Bi2Cd3OF10 (space group R-3m) was studied in DD-r2SCANH with spin-orbit coupling, where its computed energy band gap equals 5.5 eV. Within HSE06, Zn2SiO5 (space group Imm2) is found to have a computed energy band gap of 4.4 eV. Within HSE06, TiTl2O5 (space group C2/c) is found to have a computed energy band gap of 2.3 eV. AgNa2As (space group Cmme) was studied in HSE06, where its computed energy band gap equals 1.0 eV. rutile SnO2 was studied in DD-RSH-CAM with spin-orbit coupling, where its computed energy band gap equals 4.1 eV. In experiments on it, the band gap is 3.6 eV (bulk). Within HSE06+D3, AgPt17S36 (space group P-3m1) is found to have a computed energy band gap of 0.0 eV. ordered Rb0.5K0.5CuSe (space group P-3m1) was studied in HSE06, where its computed energy band gap equals 1.3 eV. ordered NaMgGa0.25Al0.75H6 (space group P-31c) was studied in HSE06, where its computed energy band gap equals 4.1 eV. Within HSE06, Rb4Bi2Si2O13C2 (space group C2) is found to have a computed energy band gap of 5.3 eV. Within r2SCAN+rVV10, InBiS2 (space group P2_1/m) is found to have a computed energy band gap of 0.0 eV. Within r2SCANh, Bi3Ge5BTeO18 (space group P1) is found to have a computed energy band gap of 4.2 eV. Pt3OsSb3As3Te2 (space group P2_1) was studied in HSE06, where its computed energy band gap equals 0.4 eV. Ba2Si5N8 (space group Pmn21) was studied in r2SCAN, where its computed energy band gap equals 3.3 eV. Experimentally, it has an optical gap of 3.98 eV (approximate). HfCuKS3 (space group Cmcm) was studied in DD-RSH-CAM with spin-orbit coupling, where its computed energy band gap equals 2.1 eV. Experimentally, HfCuKS3 (Cmcm) has an optical gap of 1.7 eV (roughly, at an unstated temperature, by diffuse reflectance, on a powder). Within HSE06, AlBH4 (space group F-43m) is found to have a computed energy band gap of 3.4 eV. Within HSE06, SnHfO4 (space group Pmma) is found to have a computed energy band gap of 3.1 eV. Within HSE06, SnZnCu2O4 (space group P2/c) is found to have a computed energy band gap of 1.8 eV. Within HSE06, CdF2 (space group P42/mnm) is found to have a computed energy band gap of 5.0 eV. Experimentally, CdF2 (Fm-3m) has a band gap of 8.0 eV (approximate value). β-TaON (space group P2_1/c) was studied in HSE06, where its computed energy band gap equals 3.2 eV. When it is measured, the band gap is 2.4 eV (powder, metal-loaded photocatalyst). AuLa2KO5 (space group P4/mbm) was studied in HSE06, where its computed energy band gap equals 3.7 eV. Nb6I13F (space group Cc) was studied in HSE06, where its computed energy band gap equals 0.9 eV. TiIr2 (space group Immm) (no spin) was studied in r2SCAN, where its computed energy band gap equals 0.0 eV. Ca2PbF6 (space group Pnma) was studied in HSE06, where its computed energy band gap equals 6.2 eV. Sc2SiTe (space group R-3m) was studied in r2SCAN+rVV10, where its computed energy band gap equals 0.0 eV.